DFT results

Be4CdTe5 (space group I-4m2) (+0.8% uniaxial strain along [001]) was studied in r2SCAN meta-GGA, where its mean atomic volume equals 25.0 A^3/atom.

Within r2SCAN meta-GGA, hexagonal-diamond Ge (space group P63/mmc) is found to have a lattice parameter a of 3.995 Å, a cell length c of 6.601 Å, a ρ of 5.286 g cm⁻³, an average nearest-neighbor distance of 2.452 Å, a shortest Ge–neighbor distance in the first coordination shell of 2.452 Å and a longest Ge–neighbour distance in the first coordination sphere of 2.469 Å. In experiments on Ge (P63/mmc), a = 3.986, c = 6.577 Å (nanostructure, synchrotron X-ray diffraction). In experiments on Ge (cubic, Fd-3m), the density is 5.323 g/cm³ (298 K).

Within MVS, Mg5SSeTe3 (space group R3m) ([0001] axis strained uniaxially by +0.8%) is found to have a calculated Eg^dir of 2.845 eV.

Li2MgZnAs2 (space group P-4m2) was studied in DFT (PBEsol), where its softest optical mode frequency at q = 0 (negative if unstable) equals 100.7 cm^-1.

Within DFT (PBEsol), Rb2ThAu2Te4 (space group C2/m) (remark: doubtful) is found to have a ρ of 6.998 g cm⁻³, a lattice parameter a of 17.89 Å, a cell length c of 8.180 Å, a lattice parameter β (conventional cell) of 111.9 degrees and an average distance from the Rb site to its 10 nearest neighbors of 3.833 Å.

NbOCl2Br (space group C2/m) (at 2 GPa) was studied in r2SCAN+D3(BJ), where its lattice parameter a equals 12.43 Å, its cell parameter along the b axis equals 3.779 Å, its cell length c equals 10.82 Å, its ρ equals 3.926 g cm⁻³, its average nearest-neighbor distance equals 2.209 Å and its shortest O–neighbor distance in the first coordination shell equals 1.904 Å.

Zr3Ti2NbN6 (space group P3m1) was studied in MACE-MPA-0 (machine-learned potential), where its stiffness matrix element C44 equals 148.5 GPa, its Poisson's ratio νH in the Hill approximation equals 0.301, its vL (polycrystal) equals 7.903 km/s, its transverse acoustic velocity vT in polycrystalline form equals 4.216 km/s and its Debye temperature from elastic wave velocities equals 628.0 K.

AlGa3Te4 (space group Pm-3m) was studied in HISS, where its average DOS within approximately ±0.4 eV of the Fermi level equals 0.339 states/eV per atom.